{"formula": "MgO8Zn7", "sg": "No. 6", "case": "-1% uniaxial strain along [001]", "xc": "WC", "mean electron mass [m_e]": 0.17}
{"formula": "AsGe2P3Zn2", "sg": "No. 5", "case": "at 6 GPa", "xc": "PBE", "remark": "doubtful", "mean electron mass [m_e]": 0.35}
{"formula": "Ga2SSe", "case": "free-standing 2D crystal", "xc": "PBEsol+D3(BJ)", "mean electron mass [m_e]": 0.19}
{"formula": "Ga3InSe4", "sg": "No. 156", "xc": "PBE+D3(BJ)", "mean electron mass [m_e]": 0.09}
{"formula": "O3SrZr", "sg": "No. 62", "case": "-0.75% uniaxial strain along [010]", "xc": "rev-vdW-DF2", "mean electron mass [m_e]": 0.66}
{"formula": "HfO6Pb2Ti", "sg": "No. 160", "xc": "LAK", "mean electron mass [m_e]": 1.46}
{"formula": "baddeleyite-type HfO2", "case": "-2.4% biaxial strain in the (001) plane", "xc": "PBEsol", "mean electron mass [m_e]": 1.22}
{"formula": "HfZr2O6", "sg": "C2", "case": "-3% uniaxial strain along [001], other dimensions held", "xc": "PBE", "mean electron mass [m_e]": 0.63}
{"formula": "ScY3O6", "sg": "P-3m1", "xc": "PBEsol", "mean electron mass [m_e]": 0.48}
{"formula": "Zn3InGaO6", "sg": "R3m", "case": "+1% uniaxial strain along [0001]", "observed": "unstrained Zn3InGaO6 (R-3m): electron mass 0.2 m_e (Seebeck coefficient against carrier density)", "xc": "PBE", "remark": "doubtful: the differences between the cells may be largely numerical noise or rounding", "mean electron mass [m_e]": 0.17}
{"formula": "lithium formate monohydrate (LiCH3O3)", "case": "-1.5% biaxial strain in the (001) plane, other dimensions held", "xc": "PBEsol+D3", "mean electron mass [m_e]": 2.83}
{"formula": "F5LiRb4", "sg": "No. 166", "xc": "PBEsol", "mean electron mass [m_e]": 0.49}